GW (G₀W₀@r²SCAN) gives InPO (C2/m) a computed band gap of 1.28 eV.

rSCAN predicts that ZnLiNaS2 (P3m1, #156) has a computed band gap of 2.44 eV. Experimentally, ZnLiNaS2 (alloy, P-3m1) has a band gap of 3.41 eV (UV-Vis transmission).

ωB97X gives AgRbF6 (R-3m, #166) a computed band gap of 8.79 eV.

PBEsol predicts that B5P2As2Sb (R3m) has a computed band gap of 0.31 eV.

mBJ gives SrHOCl (P63mc) (+2.25% biaxial strain in the (11-20) plane, other dimensions held) a computed band gap of 7.51 eV.

HSE06 predicts that Ge3Sn3Se5Te (C2/m) has a computed band gap of 0.00 eV.

PBEsol predicts that GaAg2NaCl6 (R3, #146) (at the lattice parameters of NaAg2InCl6) has a computed band gap of 1.65 eV.

M06-SX gives ScLa5Sb6 (C2/m, #12) a computed band gap of 0.00 eV.